Calculated properties

| formula | space group | system | theory | remark | result | measured |
|---|---|---|---|---|---|---|
| Ta3AsTe3 | #176 | (12-31) facet | GGA-PBEsol | - | surface energy σ 0.92 J/m^2 | - |
| Y3GaTe2 | #71 | neutral vacant Te site, Te-rich conditions | r2SCAN+rVV10 | - | defect formation energy 4.35 eV | - |
| titanium aluminium carbide 312 MAX phase | - | - | r2SCAN+rVV10 | - | ΔEf -0.90 eV/atom | - |
| SrGdBi | #139 | - | LDA | - | computed band gap 0.00 eV | - |
| LiTl3O2 | #12 | - | r²SCAN | - | electron effective mass for density of states calculations 1.85 m_e; hole density-of-states effective mass 1.63 m_e; r2SCAN-calculated average mh* 1.00 m_e; minimum interband spacing to the next-higher band over near-edge electron states 0.38 eV; electron effective mass in the lightest direction 0.30 m_e; maximum directional electron effective mass 0.64 m_e | - |
| TbFeSi | #129 | - | r²SCAN | - | ΔEf -0.55 eV/atom | - |
| Cu2InGaO4 | #164 | - | derived from HSE06, and from the study of doping limits (r2SCAN, against HSE06's band edges) | - | energy difference between the n-type and p-type doping limits 1.56 eV | - |
| Lu2WO6 | P2/c | - | r2SCAN+U | - | D_calc 9.74 g/cm^3; E_hull (compound itself excluded from the hull) -51 meV per atom | - |
| CsTlSe | #129 | - | r2SCAN+rVV10 | - | magnetic moment per atom 0.00 μB/atom | - |
| BiMn2O6 | #162 | - | HSE06 | - | ΔEf -1.42 eV/atom | - |
| Zr2ZnAs | #38 | - | r²SCAN | - | modulus of elasticity in shear 68 GPa; Young's modulus 174 GPa | - |
| Gd2In3Sn3 | #47 | - | r2SCAN+rVV10 | - | ΔEf -0.53 eV/atom | - |
| CePt2In6Pb | #139 | (105) facet | RPBE | - | surface energy σ 0.59 J/m^2 | - |
| Ta3O6N | #8 | - | r2SCAN+rVV10 | or more | effective hole mass mh* along the direction of largest mass 50 m_e | - |
| cerium oxytelluride | #139 | - | r²SCAN | - | ΔEf -3.21 eV/atom | - |
| YPt2Sn | #194 | - | r2SCAN+rVV10 | - | average volume per atom 19.9 Å^3/atom | - |
| AuSn7Ge16O48 | #5 | - | r²SCAN | - | average volume per atom 13.2 Å^3/atom | - |
| defect chalcopyrite zinc aluminum selenide | - | - | evGW0 from r2SCAN | - | evGW0 direct band gap 4.05 eV | band gap = 3.52 eV (13 K, optical energy gap) |
| Pd5S8 | F-43m | - | r²SCAN | - | ΔEf -0.27 eV/atom | - |
| terbium trialuminide | #166 | - | r²SCAN | - | D_calc 5.13 g/cm^3; E_hull (compound itself excluded from the hull) 8 meV per atom; total DOS at the Fermi energy 0.31 per eV per atom | TbAl3 (hexagonal): density = 5.124 g/cm³ (X-ray density) |
| Mg4CdTe5 | #156 | H interstitial | r2SCAN+rVV10 | - | binding energy of a single interstitial H atom -1.88 eV; V(host + one H atom) − V(host) 0.6 Å³; M_tot(host cell + one H atom) − M_tot(host cell) 1 μB | - |
| lithium metavanadate | #14 | - | HSE06 | - | computed band gap 4.65 eV | LiVO3 (C2/c): band gap = 3.1 eV (powder, 295 K, diffuse reflectance) |
| V2WOs | #225 | (221) facet | r²SCAN | - | E_vac − EF 4.15 eV | - |
| rhombohedral bismuth triselenide | #166 | - | r2SCAN+rVV10 | - | compression modulus 34 GPa | bulk modulus = 53 GPa (rhombohedral tetradymite, 300 K, high-pressure powder XRD) |